1. cubic CsCdCl3 [Pm-3m]: HSE06@PBE calculated direct gap E_g,dir 3.599 eV [experiment: CsCdCl3 (P63/mmc): optical gap = 4.75 eV (optical absorption)]
2. MgBr₂ [R3̄m]: PBEsol+D3(BJ) ΔE_f -1.80 eV per atom [experiment: MgBr2 (P-3m1): formation enthalpy = -524.2 kJ/mol (powder, 298 K, solution calorimetry)]
3. NiGa₂S₄ [I4̄]: GGA-PBEsol net magnetic moment μ 0.28 μ_B/atom
4. Ca₂Cu₂PAs [P6̄m2], -1.6% uniaxial strain along [1-100]: HSE strain energy 2.538 meV per atom, uniaxial stress (+ tensile, − compressive) -2.648 GPa